r²SCAN run on orthorhombic CrNb₂CN₂ in Immm, orthorhombic finished: E_f = -0.8 eV/atom
r²SCAN run on monoclinic strontium pyrovanadate (Sr₂V₂O₇) in C2/m, monoclinic finished: direction-averaged optical dielectric constant = 3.279, directionally averaged long-wavelength refractive index = 1.811
HSE06 run on MgZn3Si2O8 in Cm finished: volume per atom = 9 A^3/atom
r²SCAN run on tetragonal CaLa₂Cd₃ in P4/mmm, tetragonal finished: lowest optical phonon frequency at Γ (imaginary shown as negative) = 56.72 cm^-1
r2SCAN+D3(BJ) run on triclinic CuAlCOCl₄ in P1̄, triclinic, uniaxially strained by +1% along [100] finished: volume per atom = 23 A^3/atom [expt.: unstrained CuAlCOCl4 (P-1): volume 24.41 Å³/atom (298 K, diffraction)]
r2SCAN+rVV10 run on monoclinic AlBN₂ in Pm, monoclinic, +1.5% equibiaxial strain in (100) finished: volume per atom = 10 A^3/atom
rVV10 run on monoclinic Ba₂Ca₂IBr₇ in Cm, monoclinic finished: bulk elastic modulus = 14 GPa
HSE06 run on BaSrAg2P2 in P-3m1, -2.4% biaxial strain in the (0001) plane finished: computed bandgap energy = 0.4 eV
PBEsol run on tetragonal Cu₂ScAlSe₄ in I4̄2m, tetragonal, +1.5% equibiaxial strain in (001) finished: volume per atom = 22 A^3/atom
PBEsol run on hexagonal TiPtGe in P6̄m2, hexagonal finished: bulk elastic modulus = 186 GPa
vdW-DF-C09 run on tetragonal Ru₂Ni in I4/mmm, tetragonal finished: E_f = 0.1 eV/atom
HISS run on chalcopyrite beryllium silicon nitride finished: lowest optical phonon frequency at Γ (imaginary shown as negative) = 473.6 cm^-1
PBEsol run on BaSr2ZrSn2O9 in P3m1 (remark: without LO-TO splitting) finished: highest Γ-point phonon frequency = 809 cm^-1
PBEsol+D3 run on orthorhombic Cu₂SiS₃ in Imm2, orthorhombic, -2.25% equibiaxial strain in (010) finished: volume per atom = 16 A^3/atom
GAM run on Ta3B4 in Immm finished: computed bandgap energy = 0.0 eV
HSE06+BSE run on wolframite InTaO4 in P2/c, +4.5% shear strain between [100] and [010] finished: binding energy of the lowest zero-momentum exciton = 0.514 eV, index of refraction n at a wavelength of 589 nm accounting for electron-hole attraction = 2.231
r²SCAN run on Pb2GeSi5 in P3m1 finished: volume per atom = 25 A^3/atom
r²SCAN run on tetragonal AgAuZnGeTe₄ in I4̄, tetragonal finished: E_f = -0.2 eV/atom
r²SCAN run on monoclinic BaAlSiN₃ in P2₁, monoclinic (remark: without LO-TO splitting) finished: highest Γ-point phonon frequency = 940 cm^-1
MACE-MPA-0 (machine-learned potential) run on CaMnRhP2 in I-4m2, -1% uniaxial strain along [100] finished: lowest optical phonon frequency at Γ (imaginary shown as negative) = 143.7 cm^-1
r²SCAN run on orthorhombic VWP₂ in Imm2, orthorhombic finished: volume per atom = 14 A^3/atom
rMS-RPBEl run on rhombohedral Au₂Zn₃ in R3̄m, rhombohedral finished: mean density of states in a window of roughly ±0.2 eV centred on E_F = 0.209 states/eV per atom
BEEF-vdW run on trigonal HfTiSe₂Te₂ in P3̄m1, trigonal, uniaxially strained by +0.5% along [112̄0] finished: volume per atom = 27 A^3/atom
LDA run on rhombohedral LaGaO3 in R-3c finished: volume per atom = 11 A^3/atom [expt.: volume 11.91 Å³/atom (diffraction)]